Computed values

ordered SrS0.25Se0.75 in P4/mmm, #123; PET-OMAD-S (machine-learned potential); cell volume per atom 29.0 Å3/atom
Hf3Te2SeH3I3 in Cm, #8; SevenNet-l3i5+D3(BJ) (machine-learned potential); cell volume per atom 20.8 Å3/atom
ZnMg2Cd2Se5 in R3m, #160; Hartree-Fock; cell volume per atom 28.5 Å3/atom
Nb2TaTi in Pmmm, #47; r²SCAN; cell volume per atom 17.7 Å3/atom
1T-SnSe2; vdW-DF; cell volume per atom 30.4 Å3/atom; vs lab value: volume 25.74 Å³/atom (diffraction)
InTlK2Cl8 in I-4, #82; PBEsol+D3(BJ); cell volume per atom 27.7 Å3/atom
AlCuRh in P-3m1, #164; r2SCAN+SOC; cell volume per atom 12.9 Å3/atom
PtCs2Cl2Br2 in Pmm2, #25, (001)-plane biaxial strain: -2%; r²SCAN; cell volume per atom 38.8 Å3/atom